Calculated properties

hexagonal CdTe, point defect Mn_{Cd}, under +1.6% of biaxial strain in the (0001) plane, 25% Mn
functional: HSE03
calculated largest Eg near the Fermi energy: 1.352 eV
calculated energy gap between occupied and unoccupied states: 1.352 eV
net spin magnetisation per cell: 5 Bohr magnetons
maximum local spin moment: 4.494 Bohr magnetons
measured: CdTe (wurtzite, P63mc): band gap = 1.53 eV (nanostructure, micro-photoluminescence)

hexagonal La2O3, neutral point defect V_{O} (6-fold site), 30-atom cell
functional: PBE0@PBE
calculated largest Eg near the Fermi energy: 4.071 eV
calculated energy gap between occupied and unoccupied states: 1.883 eV
measured: undoped La2O3 (hexagonal, P-3m1): band gap = 5.8 eV